Calculated properties

At the r2SCAN+rVV10 level, WMo3Se3Te5 [P3m1] shows a computed lowest direct band-gap energy E_dir of 0.621 eV.

At the DFT (PBE) level, In₉Ni₄Y₁₁ [Cmmm] shows an E_f of -0.55 eV/atom.

According to SevenNet-0 (machine-learned potential), CGeSn₂ [R3m] (remark: doubtful: it relaxed to a cell whose proportions differ from the given one's by over 8%) has a K_0 of 68 GPa.

At the DFT (PBEsol) level, beta-tin telluride shows a volume of 31.1 Å³/atom. In experiments on it, the volume is 31.55 Å³/atom (diffraction).

According to PET-OMAD-S (machine-learned potential), Bi₂SeTe [P3m1] (remark: doubtful: it includes the strain energy of another functional's geometry) has an E_f of -0.25 eV/atom.

According to PBE+D3, Sr2CdP2 [Ibam] has an electron effective mass of 0.93 m₀.

At the rigid-ion Morse (force field) level, rutile tin dioxide [P4₂/mnm] (+3.6% biaxial strain in the (001) plane) shows a strain energy of 36.54 meV/atom and a mean in-plane stress (negative in compression) of 12.79 GPa.

At the PBE+D3(BJ) level, NiNb2S5 [Cmcm] (-2.25% biaxial strain in the (010) plane, other dimensions held) shows an average DOS within approximately ±0.4 eV of the Fermi level of 0.296 states/eV per atom, a strain energy of 10.82 meV/atom and a mean in-plane stress (negative in compression) of -4.082 GPa.

At the MACE-MPA-0 (machine-learned potential) level, Al₂GaO₆Y [R32] (R3 order with 25% unlike pairs) shows a volume of 10.6 Å³/atom.

According to RPBE+D3, zinc-blende ZnSe [F-43m] (-2% biaxial strain in the (001) plane) has a strain energy of 4.460 meV/atom and a mean in-plane stress (negative in compression) of -1.460 GPa.

At the MACE-MPA-0 (machine-learned potential) level, S₄SnZr [Imma] shows a minimum optical phonon frequency ω_min at the Γ point (imaginary modes negative) of 50.44 1/cm.

At the r2SCAN meta-GGA level, cubic LaAlO3 [Pm-3m] (remark: doubtful: it includes the strain energy of another functional's geometry) shows a ΔE relative to R-3c of 1.25 meV/atom.

At the PBE+U level, EuLa2Te4 [I-42d] shows a maximum spin magnetic moment on a single atom of 6.740 μB.

According to DFT (PBEsol), FeB-type titanium monoboride (+2.25% shear strain between [001] and [010]) has a nearest-neighbor distance averaged over all atoms of 2.057 Å, a shortest center-to-vertex distance in the B coordination polyhedron of 1.792 Å and a maximum distance from B to its first-shell neighbors of 1.818 Å.

According to PET-MAD-S 1.6 (machine-learned potential), Cd₂HgMgS₄ [Amm2] has a K_0 of 58 GPa.

According to rev-vdW-DF2, Mo₃S₈V [P-6m2] (on the lattice of TaMo3S8) has an average DOS within approximately ±0.4 eV of the Fermi level of 0.164 states/eV per atom, a spin polarisation in the vicinity of the Fermi level of -22.48 % and a maximum spin magnetic moment on a single atom of 0.727 μB.